Simulation summary

WC-type MoP, biaxial ε∥ = +2.4%, (0001) plane / PBE / volume: 15 Å³/atom [experiment: unstrained MoP (P-6m2): volume = 14.35 Å³/atom (diffraction)]
HfTi3N4 in R-3m, +2% uniaxial strain along [0001] / r2SCAN / volume: 10 Å³/atom
ordered Zr0.5Ti0.5Si2 in C2/m / MACE-MPA-0 (machine-learned potential) / volume: 16 Å³/atom
MgZn2O3 in P63mc / PBE / volume: 12 Å³/atom
Ba2TiZrO6 in P4/mmm, at 3 GPa / CHGNet 0.3.0 (machine-learned potential) / volume: 14 Å³/atom
ScInZn2Al2O8 in Pm, at p = 3 GPa / PBE / volume: 11 Å³/atom
TiSi4C5 in R3m, biaxial ε∥ = -1%, (0001) plane / PET-MAD-S 1.6+D3(BJ) (machine-learned potential) / volume: 11 Å³/atom
Ag5InSbO6 in P312 / MACE-MPA-0 (machine-learned potential) / volume: 15 Å³/atom